Simulation summary

r2SCAN+rVV10 run on AgPd2Te6 (R-3) finished: magnetic moment per atom = 0.00 μB per atom
r2SCAN meta-GGA run on Al6F19 (P1) finished: magnetic moment per atom = 0.00 μB per atom
r2SCAN+rVV10 run on Na5In2Ga3O10 (P-1) finished: magnetic moment per atom = 0.00 μB per atom
r2SCAN+rVV10 run on LiGaO2 (Pmc2_1) finished: magnetic moment per atom = 0.00 μB per atom
HSE06 hybrid DFT run on titanite-type CaAlTaO5 finished: magnetic moment per atom = 0.00 μB per atom
r2SCAN meta-GGA run on VReFeSi (F-43m) finished: magnetic moment per atom = 0.00 μB per atom
r2SCAN meta-GGA run on Co2IrPt2 (I4/mmm) finished: magnetic moment per atom = 0.00 μB per atom
r2SCAN meta-GGA run on Ni3Pd (C2/m) finished: magnetic moment per atom = 0.67 μB per atom; vs experiment: Ni0.75Pd0.25 (alloy, Fm-3m): saturation moment per atom = 0.59 μB